DFT results

At the DFT-PBEsol level, the (0001) surface of AuAg3 [P63/mmc] (7.1 Å film) (remark: doubtful) shows a DOS within ~0.2 eV of E_F of 0.479 states/eV per atom.
At the BLYP level, a thin (100)-oriented layer of NiPt (about 9 Å thick ({111} on the underlying cubic axes), with Ru for the outermost Pt) shows a DOS within ~0.2 eV of E_F of 1.695 states/eV per atom, a spin polarization around the Fermi energy of -24.49 % and a largest on-site spin moment of 0.914 μB.
According to DFT-PBE, Ag3Cd [P63/mmc] has a DOS within ~0.2 eV of E_F of 0.224 states/eV per atom.
At the LDA (VWN) level, the (0001) surface plane of hexagonal AgMg3 [P63/mmc] (9.7 Å film) (remark: doubtful) shows a DOS within ~0.2 eV of E_F of 0.385 states/eV per atom.
According to DFT-PBEsol, the (110) surface of Ru2CoSn [Fm-3m] (4.3 Å film) has a DOS within ~0.2 eV of E_F of 1.591 states/eV per atom, a spin polarization around the Fermi energy of -4.19 % and a largest on-site spin moment of 1.546 μB.
As measured, LaMnSi (P4/nmm) has an ordered moment of 3.27 μB (powder, for Mn, 1.4 K, neutron diffraction). According to revPBE, tetragonal LaMnSi [P4/nmm] has a DOS within ~0.2 eV of E_F of 0.711 states/eV per atom, a spin polarization around the Fermi energy of -67.87 % and a largest on-site spin moment of 1.907 μB.
At the DFT-r2SCAN level, the (100) surface plane of costibite cobalt antimony sulfide [Pmn21] (7.2 Å film) shows a DOS within ~0.2 eV of E_F of 0.560 states/eV per atom.
At the DFT-PBEsol level, a (010) film of Sc2Pt3Si2 (about 9 Å thick) shows a DOS within ~0.2 eV of E_F of 0.485 states/eV per atom.
At the DFT-r2SCAN level, hexagonal PdNiSi [P-62m] shows a DOS within ~0.2 eV of E_F of 0.232 states/eV per atom.
At the rev-vdW-DF2 level, the (001) surface plane of orthorhombic manganese arsenide (MnAs) [Pnma] (8.9 Å film) shows a DOS within ~0.2 eV of E_F of 0.708 states/eV per atom, a spin polarization around the Fermi energy of -31.72 % and a largest on-site spin moment of 2.731 μB.
At the revPBE level, the (111) surface plane of cubic Al3Ag [Pm-3m] (7.0 Å film) shows a DOS within ~0.2 eV of E_F of 0.371 states/eV per atom.
According to DFT-r2SCAN, the (110) surface plane of orthorhombic Re2AlB2 [Cmmm] (11.7 Å film) has a DOS within ~0.2 eV of E_F of 0.444 states/eV per atom.
According to r2SCAN+rVV10, TaNb2CN2 [Immm] has a DOS within ~0.2 eV of E_F of 0.404 states/eV per atom.
At the PW91 level, the (110) surface plane of cubic IrInBi [F-43m] (4.6 Å film) shows a DOS within ~0.2 eV of E_F of 0.636 states/eV per atom.
According to rev-vdW-DF2, an ultrathin sheet of monoclinic HfZrSe2Te2 [C2/m] (2 layers) has a DOS within ~0.2 eV of E_F of 0.143 states/eV per atom.
At the DFT-PBE level, the (11-20) surface plane of rhombohedral FePt2Ni4 [R-3m] (4.0 Å film) shows a DOS within ~0.2 eV of E_F of 1.495 states/eV per atom, a spin polarization around the Fermi energy of -69.48 % and a largest on-site spin moment of 3.060 μB.